First-principles data

When tetragonal ordered Hf₀.₅Ti₀.₅Au in P4mm, No. 99 (at 7.5 GPa) is calculated with r²SCAN, the volume strain εV is -4.335 %.
When tetragonal AuRuOsSc₃ in I4/mmm, No. 139 is calculated with GGA-PBEsol, the density of states within about 0.4 eV of the Fermi energy is 0.433 states/eV per atom, the Hill shear modulus is 67.78 GPa, the VRH-averaged elastic modulus E is 176.8 GPa, the highest zone-center phonon frequency of the computed cell is 327.1 1/cm, the alloy formation enthalpy from the P4/mmm parent compounds Sc₃Ru₂Au and Sc₃Os₂Au is -1.751 meV atom⁻¹ and the Voigt-Reuss-Hill Poisson ratio ν_VRH is 0.304.
When LiRuGa2 in Fm-3m is calculated with RPA@r2SCAN, the formation energy is -0.34 eV atom⁻¹.
We ran GGA-PBEsol on NaLaTe2 in R3m and found that its incompressibility is 28 GPa.
We ran PET-OMat-S (machine-learned potential) on trigonal NaRbTeCl₆ in P312, No. 149 (uniaxial strain ε = -1.2% along [11̄00]) and found that its average volume per atom is 35.0 Å3/atom.
We ran PBEsol+SOC on orthorhombic molybdenum (Mo) in Fddd, No. 70 and found that its computed VBM–CBM gap is 0.00 eV. In the lab, Mo (phase not stated) shows a band gap of 0 eV (a metal, no gap).
We ran SevenNet-0+D3(BJ) (machine-learned potential) on rhombohedral SiSbSe₃ in R3̄, No. 148 and found that its softest optical mode frequency at q = 0 (negative if unstable) is 32.73 1/cm.
When orthorhombic scandium aluminate (ScAlO₃) in Pmc2₁, No. 26 (at the lattice parameters of YAlO₃) is calculated with HSE, the computed VBM–CBM gap is 5.27 eV.
When MgScAu2 in P63/mmc is calculated with HSE12, the computed VBM–CBM gap is 0.00 eV.
We ran GGA-PBEsol on tetragonal ZnNiPtTi in I4̄m2, No. 119 and found that its average electron speed at the Fermi level is 1.580 10⁵ m/s, its Hill shear modulus is 66.51 GPa, its VRH-averaged elastic modulus E is 179.4 GPa, its C11 is 227.9 GPa, its C12 is 184.8 GPa and its C13 is 168.2 GPa.
When rhombohedral ordered PbSe₀.₅Te₀.₅ in R3̄m, No. 166 is calculated with TASK, the computed VBM–CBM gap is 1.39 eV. When PbSe0.5Te0.5 (alloy, Fm-3m) is measured, the band gap is 0.3 eV (300 K, optical gap).
We ran HISS on MgTe in F-43m and found that its average volume per atom is 33.6 Å3/atom. Experiment gives MgTe (P63mc) a volume of 32.42 Å³/atom (diffraction).